Simulation summary

Co$_{2}$MnO$_{6}$ (C2/m, no. 12), isolated sheet, 1 ML
functional: PBE+D3(BJ)
mean nearest-neighbor separation: 1.884 angstrom
out-of-plane distance between the outermost atoms: 1.944 angstrom
lattice parameter a: 2.842 angstrom
b-axis length: 14.68 angstrom

HfTi2VO8 (Pm), neutral O vacancy (site 4 of 8), 24-atom cell
functional: r2SCAN meta-GGA
net spin magnetization integrated over the cell: 4 μ_B
largest atomic spin magnetic moment: 1.315 μ_B

AuCuSb (Pmm2), neutral Sb interstitial, 24-atom cell, from the pure elements
functional: DFT (PBEsol)
defect formation energy: 2.57 eV

Sn3SiGe4 (P-43m)
functional: PET-OMAD-S (machine-learned potential)
transverse sound velocity v$_{t}$ of the polycrystalline aggregate: 2.162 km s⁻¹
Debye temperature from elastic constants: 241.2 K

Si$_{7}$C (P-43m, no. 215)
functional: r2SCAN meta-GGA
lattice parameter a: 5.169 angstrom

Bi$_{2}$AlGa(11-20) (P3m1, no. 156), 6.7 Å thick film
functional: PBE+D3
remark: doubtful: it includes the strain energy of another functional's geometry
surface energy σ: 0.46 J m-2

Mo$_{3}$CP$_{2}$(10-10) (R32, no. 155), 4.7 Å thick film
functional: DFT (PBEsol)
mean nearest-neighbor separation: 2.191 angstrom
slab thickness d between the centres of the outermost atoms: 3.831 angstrom
closest atom–atom distance: 1.969 angstrom

InGaS3 (Cm), (010) surface, 5.8 Å film
functional: HSE06@PBE
theoretical smallest direct gap: 3.019 eV
observed: bulk InGaS3 (P61): band gap 2.73 eV (imaging spectroscopic ellipsometry)

arsenopyrite (FeAsS), (001) surface plane, 5.3 Å thick film
functional: PW91
remark: doubtful: it includes the strain energy of another functional's geometry
surface energy σ: 1.07 J m-2

CdZnSe2 (P-4m2), neutral Cd vacancy, 32-atom cell
functional: DFT (PBE)
remark: doubtful: the moment doesn't fit the electron count, so bands are partly filled on this k-mesh
net spin magnetization integrated over the cell: 0.883 μ_B
largest atomic spin magnetic moment: 0.133 μ_B

GaSe, neutral Se vacancy in a sheet, 64-atom cell
functional: DFT-LDA
CBM depth below vacuum: 4.59 eV

AgBP2S6 (C2), sheet, 1 layer
functional: r2SCAN+rVV10
cleavage energy: 0.23 J m-2

SnGeSe$_{4}$ (P-3m1, no. 164), neutral antisite selenium on the germanium sublattice, 24-atom cell, μ$_{i}$ = μ$_{i}$(pure element)
functional: r2SCAN+D3(BJ)
defect formation energy: 0.96 eV

SnCs$_{4}$Te$_{3}$S (R3m, no. 160)
functional: PET-OMAD-S (machine-learned potential)
bulk elastic modulus: 11 GPa

SnGeSeTe (R3m), (11-20) surface, 6.4 Å film
functional: HSE06 hybrid DFT
theoretical smallest direct gap: 1.318 eV

NiMnF$_{4}$ (Cmmm, no. 65), neutral vacancy on the manganese sublattice, 24 atoms per supercell
functional: DFT (PBEsol)
remark: doubtful
theoretical largest energy gap near the Fermi level: 0.341 eV

rock-salt PbS(001), 8.8 Å thick film
functional: HSE06@PBE
ionization potential (IP): 4.60 eV
observed: PbS (Fm-3m): ionisation energy 5 eV (photoemission threshold)

orthorhombic NiSi(001) (Pnma, no. 62), 8.5 Å thick film
functional: r2SCAN meta-GGA
work function: 4.55 eV
observed: NiSi (Pnma): work function 4.7 eV

Si$_{5}$C$_{3}$Ge$_{2}$ (Cm, no. 8)
functional: DFT (PBE)
average distance between Ge and its 4 nearest neighbours: 2.347 angstrom

AlGaNP (P3m1, no. 156)
functional: PET-OMat-S (machine-learned potential)
formation energy: -0.41 eV per atom

4H-SnS2 (P63mc), sheet, 3 layers
functional: DFT-LDA
remark: doubtful
ionization potential (IP): 6.62 eV
observed: SnS2 (P-3m1): ionisation energy 6.54 eV

ZnSnS$_{2}$ (R3m, no. 160), isolated sheet, 2-layer
functional: DFT-LDA
m$_{h}$* (harmonic average over directions): 1.978 mₑ

InGaAsSb (R3m)
functional: DFT (PBEsol)
lattice parameter a: 4.308 angstrom
unit cell dimension c: 21.35 angstrom
crystal density: 5.535 g cm⁻³
mean nearest-neighbor separation: 2.609 angstrom
closest atom–atom distance: 2.581 angstrom

Zn$_{4}$Li$_{4}$SbP$_{3}$ (P-43m, no. 215)
functional: DFT (PBEsol)
crystal density: 4.207 g cm⁻³
mean nearest-neighbor separation: 2.505 angstrom
lattice parameter a: 5.838 angstrom
average distance between P and its 8 nearest neighbours: 2.496 angstrom
average distance between Sb and its 8 nearest neighbours: 2.629 angstrom